First-principles data

compound & symmetry & expt. & theory & cell volume per atom [Å^3/atom] \\
\hline
CuGaCl4 & I-4, no. 82 & CuGaCl4 (P-42c): volume 24.90 Å³/atom (288 K, diffraction) & PBEsol & 24.9 \\
Ni7PdIn4 & P-6m2, no. 187 & - & MACE-MPA-0 (machine-learned potential) & 14.6 \\